Computed values

W2S3Se [Cm], sheet, 1 layer by DFT-PBEsol → average electron effective mass 0.39 m_e
Li2TaNbO6 [R3] by DFT-PBEsol → average electronic part of the relative permittivity 5.379, directionally averaged long-wavelength refractive index 2.319, extraordinary minus ordinary refractive index 0.004
TiGa3, thin film exposing the (100) face, about 8 Å thick, with aluminum in place of the outermost gallium by DFT-PBE → work function φ 4.39 eV
Ca2NH [P-3m1], (10-10) surface, 15.0 Å film by r²SCAN+D3(BJ) (remark: doubtful: it includes the strain energy of another functional's geometry) → γ_surf 1.06 J m⁻²
SrB6 [Pm-3m], La_Sr center, 1 of 8 replaced by DFT-PBEsol → substitutional energy -1.03 eV
Fe2Co2PtNi7 [Pmm2], Cu_Ni center (site 4 of 7), 14.3% Cu doping by AM05 → N(E) within ~0.4 eV of E_F 1.039 states/eV per atom, DOS spin polarization near E_F -56.54 %, M_tot per cell 12.82 Bohr magnetons, largest atomic spin magnetic moment 2.842 Bohr magnetons
GeSi3O8 [Cmmm] by DFT (LDA) → calculated largest eigenvalue gap in the neighborhood of the Fermi level 3.981 eV, calculated HOMO-LUMO energy gap ΔE_HL 3.981 eV
ferroelectric LiNbO3, Hg_Li center, 1 of 8 replaced by BLYP → calculated largest eigenvalue gap in the neighborhood of the Fermi level 2.699 eV, calculated HOMO-LUMO energy gap ΔE_HL 0.000 eV; vs lab value: LiNbO3 (R3c): optical gap 3.95 eV (taking the gap as indirect, at an unstated temperature, by optical absorption, on a near-stoichiometric single crystal)
ordered Ge0.5Si0.5P [Cm], (010)-oriented surface, 8.6 Å slab by DFT (LDA) → work function φ 5.00 eV
Mo3TlTe3 [P63/m], In_Tl center, 1 of 4 replaced by DFT-PBEsol → cell parameter a 9.378 Å, cell length c 4.558 Å, average distance from the dopant site to its 9 nearest neighbors 3.508 Å, change in cell volume per atom -0.533 %
GaAlNP [P3m1], N_Ga[0] center, 36-atom host supercell, chemical potentials taken from the elemental phases by PET-OMat-S (machine-learned potential) → formation enthalpy 4.97 eV
TiS, thin film exposing the (10-10) face, about 8 Å thick, with tellurium in place of the outermost sulfur by HSEsol → net spin moment 0.37 μ_B/atom
MgAl2S4 [R-3m], atomically thin sheet, number of layers: 2 by PBE+D3(BJ) → cleavage energy 0.29 J m⁻²
GaPO4 [C2221] by MACE-MPA-0 (machine-learned potential) → G_Hill 24.16 GPa, isotropic Young's modulus in the Voigt–Reuss–Hill (VRH) scheme 47.93 GPa, polycrystalline Poisson's ratio ν (Hill average) -0.008, longitudinal wave speed c_L in a polycrystal 4.044 km/s, S-wave velocity of the polycrystalline material 2.871 km/s, Debye temperature derived from elastic moduli 371.1 K
rock-salt ZnO [Fm-3m], Sb_Zn center, 1 of 27 replaced by PET-OMAD-S (machine-learned potential) → substitutional energy 2.64 eV
Ti2CN [R-3m], V_C[0] center, 28-atom host supercell, chemical potentials taken from the elemental phases by WC (remark: doubtful: it includes the strain energy of another functional's geometry) → formation enthalpy 0.99 eV